1. Fr2H6K3Rb (space group No. 8): r2SCAN+rVV10 volume 26.2 Å³ per atom
2. MgZr2O5 (space group Cmcm): DFT-HSE06 volume 13.4 Å³ per atom
3. Cu2GaInTe4 (space group No. 121): DFT-PBEsol volume 28.1 Å³ per atom
4. Hf3MgZnZr (space group No. 139): DFT-r2SCAN volume 21.2 Å³ per atom
5. Zr3TiN (space group Pm-3m): TM volume 18.0 Å³ per atom
6. Al3Ca3IrSi2 (space group No. 189): MACE-MPA-0 (machine-learned potential) volume 19.9 Å³ per atom
7. AlAs4Ga3Mg4O4 (space group No. 1): optPBE-vdW volume 17.4 Å³ per atom
8. HfNbC (space group Pmn21): DFT-PBEsol volume 14.9 Å³ per atom
9. TaMoCoPt (space group P-1): DFT-r2SCAN volume 14.5 Å³ per atom
10. Mn3Si (space group No. 123): MACE-MPA-0 (machine-learned potential) volume 10.9 Å³ per atom; vs measured: Mn3Si (Fm-3m): volume 11.67 Å³/atom (diffraction)
11. NOSb (space group No. 9), +0.5% biaxial strain in the (001) plane: BEEF-vdW volume 20.9 Å³ per atom
12. Hg2S2Te3Zn3 (space group No. 160): DFT-HSE06 volume 27.7 Å³ per atom